We ran r2SCAN+SOC on SnHg4Se5 (space group I-4) and found that its volume is 31 Å³/atom.

We ran vdW-DF3-opt1 on Si3Te4 (space group R-3m, #166) (remark: doubtful) and found that its density of states within about 0.2 eV of the Fermi level is 0.419 states/eV per atom.

When LiGeSb (space group P63mc) is calculated with MACE-MPA-0 (machine-learned potential), the volume is 24 Å³/atom.

When Ag2SrO2 (space group C2/c, #15) is calculated with DFT (r2SCAN) (remark: doubtful: the cell is unstable against strain in DFT), the shear modulus (Hill average) is 18.04 GPa, the Young's modulus (Hill average) is 50.10 GPa, the Poisson's ratio (Hill average) is 0.389, the longitudinal speed of sound in a polycrystal is 3.849 km/s, the transverse speed of sound in a polycrystal is 1.644 km/s and the elastic Debye temperature is 216.5 K.

When HfCuGa (space group P-6m2, #187) is calculated with r2SCAN+rVV10+SOC, the volume is 16 Å³/atom.

When ordered In0.25Ga0.75N (space group R3m, #160) is calculated with MS0, the theoretical band gap is 0.7 eV. As measured, In0.25Ga0.75N (alloy, P63mc) has a band gap of 2.55 eV (film, 105 nm, 295 K, optical transmission).

When KSrNb2O6 (space group P4/mmm, #123) is calculated with DFT (r2SCAN), the energy of formation is -3.0 eV/atom.

When Mg2ZnAs2 (space group P3m1, #156) is calculated with N12-SX, the theoretical smallest direct gap is 1.431 eV.

When nickel(II) sulfide (space group F-43m, #216) is calculated with DFT (PBEsol), the longitudinal speed of sound in a polycrystal is 5.525 km/s, the transverse speed of sound in a polycrystal is 1.960 km/s and the elastic Debye temperature is 267.0 K. In experiments on NiS (P63/mmc), the Debye temperature is 373 K (calorimetric, low-temperature heat capacity).

We ran TM on Cu2CdGeSe2Te2 (space group Fmm2) (remark: doubtful: it includes the strain energy of another functional's geometry) and found that its energy of formation is -0.1 eV/atom.

We ran DFT (r2SCAN) on BiSbIn2O6 (space group Pmn21, #31) (+2% uniaxial strain along [001]) and found that its volume is 14 Å³/atom.

We ran DFT (r2SCAN) on K2Li4BiSb (space group Pmm2, #25) (-1.5% uniaxial strain along [001]) and found that its theoretical band gap is 1.1 eV.

When ordered CaMgSe0.5S1.5 (space group Amm2, #38) is calculated with DFT (PBEsol), the energy of formation is -1.7 eV/atom.

We ran OFR2 on CoNiTe2O2 (space group P4mm) and found that its density of states within about 0.4 eV of the Fermi level is 0.581 states/eV per atom, its spin polarisation near the Fermi level is 12.81 % and its largest spin moment on one atom is 0.680 μB.

When Ir2Zn3 (space group P-3m1, #164) is calculated with vdW-DF-C09, the volume is 16 Å³/atom.

When CaTiPt2Ge (space group I-4m2, #119) is calculated with DFT (r2SCAN), the phonon-limited resistivity at 300 K is 48 μΩ cm.